DFT results

intermetallic LiPt (space group P-6m2) by PBE -> atomic volume 14.1 Å3/atom; vs lab value: volume 13.62 Å³/atom (diffraction)
indium phosphide InP, +3% strain along [001], no Poisson relaxation by GW (G0W0 from LDA) -> computed bandgap 1.03 eV; vs lab value: unstrained InP (F-43m): band gap 1.34 eV (298 K)
geikielite (TiMgO<sub>3</sub>), under 2.5 GPa by PBE -> atomic volume 10.4 Å3/atom; vs lab value: TiMgO3 (R-3) at ambient pressure: volume 10.25 Å³/atom (diffraction)
intermetallic Ru<sub>2</sub>Pt (space group P-3m1) by rev-vdW-DF2 -> in-plane ρλ product 3.897 10⁻¹⁶ Ω m², out-of-plane (c-axis) ρλ product 8.170 10⁻¹⁶ Ω m²
LaRhSi3 (space group I4mm) by r²SCAN -> enthalpy of formation -0.87 eV/atom
NaTl-type ZnLi (space group Fd-3m) by WC -> computed bandgap 0.00 eV
AlB2-type TiB<sub>2</sub> by PBEsol -> electron-phonon interaction constant lambda 0.115, electron mean free path (EMFP) at 300 K 41.09 nm
Hf<sub>2</sub>CO (space group R3m) by SevenNet-0 (machine-learned potential) (remark: doubtful: it relaxed to a cell whose proportions differ from the given one's by over 8%) -> K<sub>0</sub> 173 GPa